Calculated properties

Ga₂Cu₂MgS₅ (Cm) / r²SCAN / volume: 19.4 Å³ per atom
Cd₂MgS₃ (I4̄m2) / PET-OMAD-S (machine-learned potential) / volume: 24.0 Å³ per atom
BaKI₃ (Cmcm) / r²SCAN+rVV10+SOC / volume: 46.5 Å³ per atom
TaCs₃O₂S₂ (Imm2), P = 1 GPa / PBEsol / volume: 31.0 Å³ per atom
Ni₂HfP₂ (P3̄m1) / PBEsol / volume: 13.9 Å³ per atom
Ni₆BSn₂ (Fm3̄m) / HSE06 / volume: 11.9 Å³ per atom
Ga₂InN₂As (Cm) / PBEsol / volume: 15.8 Å³ per atom
WNb (Amm2) / r²SCAN / volume: 16.8 Å³ per atom
BiInO₂ (P6₃/mmc), -1.2% (112̄0) biaxial strain / PET-OMat-S (machine-learned potential) / volume: 17.2 Å³ per atom
scheelite-type hafnium germanate, +2.4% (001) biaxial strain / r²SCAN / volume: 10.6 Å³ per atom; vs measured: unstrained HfGeO4 (I41/a): volume = 10.34 Å³/atom (diffraction)
Mg4ZnTe5 (R3m) / HSE06 / volume: 32.8 Å³ per atom
ordered Si₀.₅Sn₀.₅ (P6₃mc) / PBEsol / volume: 26.9 Å³ per atom
Ga₃PtLa (I4mm) / r²SCAN / volume: 20.1 Å³ per atom
tetragonal perovskite potassium niobate / TPSSh / volume: 13.0 Å³ per atom; vs measured: volume = 12.98 Å³/atom (diffraction)
ordered Zn₀.₇₅Hg₀.₂₅S₀.₇₅Te₀.₂₅ (Pmm2) / r²SCAN / volume: 23.1 Å³ per atom
cesium nitrate (R32) / vdW-DF-cx / volume: 21.8 Å³ per atom; vs measured: CsNO3 (P31): volume = 18.00 Å³/atom (diffraction)
ordered Ge₀.₅Si₀.₅HfSb (P4̄m2) / PBEsol / volume: 19.8 Å³ per atom
Ti₂Mg₂SrO₇ (Imm2), under uniaxial strain of -1% in the [100] direction / r²SCAN / volume: 11.1 Å³ per atom
ZnPtSb (F-43m) / mBEEF / volume: 19.4 Å³ per atom
LiSrZnF6 (P312), +1.5% biaxial strain in the (0001) plane / r²SCAN / volume: 13.5 Å³ per atom
Al₃P₂Sb (I4̄m2), +1% (001) biaxial strain / LDA / volume: 22.8 Å³ per atom
cadmium hafnate (R3̄) / r²SCAN / volume: 13.1 Å³ per atom
In5P2As3 (I-4m2) / WC / volume: 27.4 Å³ per atom
RhAlF₆ (R3̄) / rev-vdW-DF2 / volume: 11.1 Å³ per atom